Q: What does hybrid DFT (HSE06) give for thorium(IV) oxide (ThO2) in Pnma?
A: The heat of formation is -3.9 eV atom⁻¹.
Experimentally, ThO2 (thorianite, cubic, Fm-3m) has a formation enthalpy of -1227 kJ/mol (298 K).

Task: estimate the DFT (r2SCAN) result for PrPt3Cd5 in Amm2.
Answer: heat of formation -0.5 eV atom⁻¹

Task: estimate the r2SCAN+U result for CdV2(P2O7)2 in P-1.
Answer: heat of formation -2.5 eV atom⁻¹

Q: What does DFT (r2SCAN) give for CaCoIr2B2 in Cmmm?
A: The heat of formation is -0.5 eV atom⁻¹.

Q: What does DFT-PBE give for MgClF in Pnma?
A: The heat of formation is -2.7 eV atom⁻¹.

Task: estimate the r2SCAN+rVV10 result for Cu5Se2S10 in P2/m.
Answer: heat of formation -0.1 eV atom⁻¹

Q: What does DFT-PBE give for Mn2CoNiSb2 in P-4m2?
A: The heat of formation is -0.1 eV atom⁻¹.

Task: estimate the DFT-PBE result for TiMn in Pm-3m.
Answer: heat of formation -0.2 eV atom⁻¹

Q: What does DFT-PBE give for Na7Bi3 in I4/m?
A: The heat of formation is -0.3 eV atom⁻¹.

Task: estimate the DFT (r2SCAN) result for CaMgPb in F-43m.
Answer: heat of formation -0.5 eV atom⁻¹

Q: What does r2SCAN+D4 give for C5H8O4Se2 in P1?
A: The heat of formation is -0.4 eV atom⁻¹.

Q: What does DFT-PBE give for LaCo2Ga in Pmma?
A: The heat of formation is -0.3 eV atom⁻¹.

Task: estimate the DFT (r2SCAN) result for Y3Bi4O8Cl5 in P4mm.
Answer: heat of formation -2.3 eV atom⁻¹

Q: What does DFT (r2SCAN) give for LiBe3H7 in C2?
A: The heat of formation is -0.1 eV atom⁻¹.

Q: What does DFT (r2SCAN) give for Cd3Mn2S5 in I-4m2?
A: The heat of formation is -0.9 eV atom⁻¹.

Task: estimate the DFT (r2SCAN) result for RhIrAl2 in P4/mmm.
Answer: heat of formation -1.1 eV atom⁻¹

Task: estimate the DFT (r2SCAN) result for Pd3Sn7Sb2 in P-3m1.
Answer: heat of formation -0.2 eV atom⁻¹

Task: estimate the DFT-PBE result for Hf4Zr2Ni3 in I4/mcm.
Answer: heat of formation -0.3 eV atom⁻¹

Task: estimate the DFT-PBE result for cubic dimagnesium silicide.
Answer: heat of formation -0.2 eV atom⁻¹
In the lab, it shows a formation enthalpy of -67 kJ/mol.

Task: estimate the r2SCAN+rVV10 result for RbNaO in R-3m.
Answer: heat of formation -1.2 eV atom⁻¹

Q: What does DFT-PBE give for La2Ga2Br in R-3m?
A: The heat of formation is -1.0 eV atom⁻¹.

Task: estimate the DFT (r2SCAN) result for vanadium(II) oxide (VO) in P6_3/mmc.
Answer: heat of formation -2.0 eV atom⁻¹
Experiment gives VO (face-centred cubic, Fm-3m) a formation enthalpy of -431.8 kJ/mol (298 K).

Task: estimate the DFT (r2SCAN) result for TbHf3Ni4 in Pmm2.
Answer: heat of formation -0.4 eV atom⁻¹

Task: estimate the r2SCAN+rVV10 result for CaNi3O6 in C2/m.
Answer: heat of formation -1.6 eV atom⁻¹